Calculations on TiRu2O6 [P42/mnm] with r2SCAN+U yield an average volume per atom of 10.6 Å3/atom. Calculations on Y2C3Sb [Cm] (no spin) with r2SCAN+rVV10 yield an average volume per atom of 18.1 Å3/atom. With r²SCAN, we obtain for RbCeHgO3 [Imm2] an average volume per atom of 19.0 Å3/atom. Calculations on GdRuO4 [Pca21] with r²SCAN yield an average volume per atom of 12.2 Å3/atom. Calculations on Zn3PtO5 [Pmn21] with r2SCAN+rVV10 yield an average volume per atom of 11.2 Å3/atom. Calculations on ThFeC [P42/mmc] with r²SCAN yield an average volume per atom of 17.4 Å3/atom. Calculations on AlRuO3 [R32] with r²SCAN yield an average volume per atom of 9.5 Å3/atom. With r²SCAN, we obtain for RbLiO2 [Cmme] an average volume per atom of 13.7 Å3/atom. Calculations on NbF [P-1] with r²SCAN yield an average volume per atom of 14.9 Å3/atom. With r²SCAN, we obtain for MgGa2C2 [P-3m1] an average volume per atom of 17.6 Å3/atom. With r²SCAN, we obtain for Ca3AsP [Ibca] an average volume per atom of 31.2 Å3/atom. Calculations on NbRuIn2Sn3 [Fmm2] with r²SCAN yield an average volume per atom of 22.4 Å3/atom. Calculations on GaP3N6 [P212121] with r2SCAN+rVV10 yield an average volume per atom of 11.0 Å3/atom. With PBEsol, we obtain for LiTa12O12 [P4/mmm] an average volume per atom of 11.9 Å3/atom. With r2SCAN+U, we obtain for Cu2Au2O5 [I41/a] an average volume per atom of 11.8 Å3/atom. With r2SCAN+rVV10, we obtain for AgAsSe3 [P21/c] (no spin) an average volume per atom of 26.1 Å3/atom. With r2SCANh, we obtain for NaCaAlIrO6 [P4/n] an average volume per atom of 10.5 Å3/atom. With r2SCAN+rVV10, we obtain for NiTi2Te5 [Pm] an average volume per atom of 25.6 Å3/atom. Calculations on Bi2ZnFe2O7 [P21] with r2SCAN+rVV10 yield an average volume per atom of 13.8 Å3/atom. Calculations on V5Fe10Ga4Si [I4/m] with r²SCAN yield an average volume per atom of 11.9 Å3/atom. With r²SCAN, we obtain for YMo2N5 [P21/c] an average volume per atom of 15.3 Å3/atom. Calculations on AlSi2Bi [P2221] with r2SCAN+rVV10 yield an average volume per atom of 25.6 Å3/atom. With r²SCAN, we obtain for Hf2B [P-3m1] an average volume per atom of 18.1 Å3/atom. Calculations on Fe9Ni2Pt5 [P4/mmm] with r²SCAN yield an average volume per atom of 13.1 Å3/atom. Calculations on Y2Zn2Se5 [Pmn21] with r2SCAN+rVV10 yield an average volume per atom of 25.9 Å3/atom. With r2SCAN+rVV10, we obtain for RuSiO5 [C2/c] an average volume per atom of 12.2 Å3/atom. With HSEsol, we obtain for Cs4AuInSn3 [P1] an average volume per atom of 49.6 Å3/atom. Calculations on SbI2Cl7 [P-1] with optB86b-vdW yield an average volume per atom of 32.2 Å3/atom. Calculations on CaMnBeAs2 [P3m1] with r²SCAN yield an average volume per atom of 19.7 Å3/atom. Experiment gives LaN (Fm-3m) a volume of 18.30 Å³/atom (diffraction). Calculations on lanthanum mononitride (LaN) [Pm-3m] with r²SCAN yield an average volume per atom of 15.9 Å3/atom. With r2SCAN+rVV10, we obtain for RuNF2 [P21/c] an average volume per atom of 11.4 Å3/atom. Calculations on Zr2Pt2GeSi [P21/m] with r2SCAN+D4 yield an average volume per atom of 16.6 Å3/atom.